Computed values

We ran PET-OMat-S (machine-learned potential) on InKP₂S₇ (C2, no. 5) (-0.75% biaxial strain in the (001) plane) and found that its V/N is 27 Å³ per atom. When unstrained InKP2S7 (C2) is measured, the volume is 24.74 Å³/atom (diffraction).